Computed values

Crystal; Symmetry; System; measured; Functional; Remark; Result
tetragonal TiAl; I4_1/amd, No. 141; -; TiAl (P4/mmm): formation enthalpy = -72.7 kJ/mol; OFR2; doubtful: it includes the strain energy of another functional's geometry; ΔEf -0.39 eV per atom
tetragonal CuAl2Se4(101) surface; I-42m, No. 121; 4.8 Å thick; -; optB86b-vdW; doubtful: it includes the strain energy of another functional's geometry; specific surface energy 0.60 J/m^2
tetragonal Pd8Cu(110) surface; I4/mmm, No. 139; 11.5 Å thick; -; r²SCAN+SOC; -; E_vac − EF 5.07 eV
trigonal InGaSSe; P3m1, No. 156; -; -; HSE06+D3; -; effective mass of electrons 0.19 m_0
Y6C2PS3; C2/m; -; -; vdW-DF2; -; calculated band gap 0.00 eV
Ga6TeSe2S3; P3m1; -; -; r²SCAN+D3(BJ); -; "lattice constant a 3.725 Å; c 23.84 Å"
rhombohedral GeCr2VS6; R3, No. 146; -; -; PBEsol; -; "density 4.126 g/cm^3; average nearest-neighbor distance 2.352 Å; lattice constant a 6.041 Å; c 16.04 Å; mean nearest-neighbour (NN) distance of sulfur for a coordination number of 4 2.402 Å"
monoclinic RbAgS3(001) surface; C2/c, No. 15; 3.5 Å thick; -; HSE06; -; "average nearest-neighbor distance 2.397 Å; z_max − z_min of the slab's atomic positions 2.451 Å; closest atom–atom distance 2.071 Å"
Nb2CN; Imm2; -; -; r2SCAN; -; "DOS within ~0.4 eV of EF 0.487 states/eV per atom; G_VRH 176.8 GPa; aggregate Young's modulus Y (VRH) 444.0 GPa; ΔH_mix relative to NbN (P-6m2) and NbC (P-6m2) -31.10 meV per atom; Poisson's ratio νH in the Hill approximation 0.256; longitudinal sound velocity vl (polycrystalline) 8.275 km/s"
K5AuI4; I4/mmm; (110) surface, 13.9 Å film; -; HSE06; -; ionization potential (IP) 5.47 eV
hexagonal Ca2Pd6As3(10-10) surface; P-62m, No. 189; 6.3 Å thick; -; HSEsol; doubtful: it includes the strain energy of another functional's geometry; specific surface energy 1.07 J/m^2
tetragonal NbZn2Al; P4/mmm, No. 123; neutral Al-on-Zn antisite defect (Al_Zn), cell size N_atoms = 32; -; r2SCAN; -; "average outward displacement of the defect's nearest neighbors 0.008 Å; maximum host-atom displacement 0.033 Å"
CsKTl2Se4; I422; -; -; WC; -; ΔEf -0.65 eV per atom
monoclinic Sr2NbN3; C2/c, No. 15; Si at the N position (Si_N) (site 3 of 4), 1 out of 12; -; optB88-vdW; -; "net spin magnetic moment per cell 1 μ_B; highest spin moment of any atom 0.557 μ_B"
tetragonal Nb4Co4Ga2SbAs; I-4, No. 82; -; -; r2SCAN; -; mean atomic volume 15.8 Å3/atom
Mg2CdZn5O8; P3m1; -; -; DD-RSH-CAM; -; "calculated widest band gap in the vicinity of the Fermi level 2.990 eV; calculated ε(lowest unoccupied) − ε(highest occupied) 2.990 eV"